First-principles data

We ran HSE06 on RhAuO₂ [R3̄m, rhombohedral] (remark: doubtful: two programs disagree under PBEsol) and found that its computed smallest direct gap is 3.022 eV and its median energy of the optical transitions is 5.434 eV.

We ran DD-RSH-CAM on InAsS3Se [P1] (on the lattice of InPS3Se) and found that its computed smallest direct gap is 3.430 eV.

We ran rSCAN on C₁₀H₇N₃ [P1̄, triclinic] ((010) plane strained biaxially by -1.2%) and found that its computed smallest direct gap is 2.382 eV.

We ran HSE06+D3 on t-Se (sheared by +0.75% between the [0001] and [11̄00] axes) and found that its computed smallest direct gap is 2.408 eV, its energy relative to the unstrained cell is 0.064 meV/atom and its shear stress is 0.116 GPa. Experimentally, unstrained Se (P3221) has a smallest direct gap of 1.95 eV (at an unstated temperature).